Computed values

PdTbAs (#62) by r²SCANh → V/N 19 Å^3/atom
Zr5K4O12 (#164) by r²SCAN+rVV10 → V/N 15 Å^3/atom [measured: volume = 14.58 Å³/atom (diffraction)]